DFT results

crystal, symmetry, case, method, remark, result, expt.
Pb4SnTe5, R-3m, -, DFT-r2SCAN, -, "mean phonon thermal conductivity κph at a temperature of 300 K 0.795 W/m-K; basal-plane (⊥ c) lattice thermal conductivity at T = 300 K 0.787 W/m-K; lattice contribution to the c-axis thermal conductivity at 300 K 0.810 W/m-K; κl,avg (300 K, no isotope scattering) 0.796 W/m-K", "Pb0.8Sn0.2Te (alloy, Fm-3m): thermal conductivity = 0.92 W/(m K) (295 K, less the electrons' part)"
ordered Cd0.5Hg0.5Se, "P3m1, no. 156", "SL with (m, n) = (3, 3)", DFT-r2SCAN, doubtful, "mean phonon thermal conductivity κph at a temperature of 300 K 0.835 W/m-K; lattice contribution to the c-axis thermal conductivity at 300 K 0.536 W/m-K; κl,avg (300 K, no isotope scattering) 0.840 W/m-K", -